1. Ru$_2$BiO$_6$ (P-31m), biaxially strained by +2% in the (0001) plane: r2SCAN meta-GGA ΔE vs. the undeformed cell 6.983 meV/atom, ⟨σ$_∥$⟩ (tension positive) 4.707 GPa
2. Ta2Mn3Al (P4/mmm), -2.4% biaxial strain in the (110) plane: DFT (PBEsol) average DOS within approximately ±0.2 eV of the Fermi level 0.844 states/eV per atom, DOS spin polarization near E$_F$ -70.09 %, maximum atom-resolved spin moment 0.846 μ_B, ΔE vs. the undeformed cell 20.54 meV/atom, ⟨σ$_∥$⟩ (tension positive) -10.66 GPa
3. CaLaY2Te4 (P2/m): DFT-LDA average DOS within approximately ±0.2 eV of the Fermi level 0.550 states/eV per atom
4. Co$_3$Cu (P-6m2): PET-OMat-S (machine-learned potential) cell volume per atom 11.1 A^3/atom
5. HfSiO4 (I41/amd), -0.5% uniaxial strain along [001]: r2SCAN meta-GGA cell volume per atom 10.7 A^3/atom [measured: unstrained HfSiO4 (I41/amd): volume 10.73 Å³/atom (diffraction)]
6. C$_{14}$H$_{12}$O$_8$S$_4$ (P-1), at 1.5 GPa: HSE06+D3(BJ) computed bandgap 1.45 eV
7. Pb$_6$SSe$_2$Te$_3$ (C2/m): DFT-LDA (remark: doubtful: it includes the strain energy of another functional's geometry) formation energy from the elements -0.42 eV per atom
8. cubic Laves phase TaCo$_2$: WC average DOS within approximately ±0.2 eV of the Fermi level 1.457 states/eV per atom, DOS spin polarization near E$_F$ -20.68 %, maximum atom-resolved spin moment 0.346 μ_B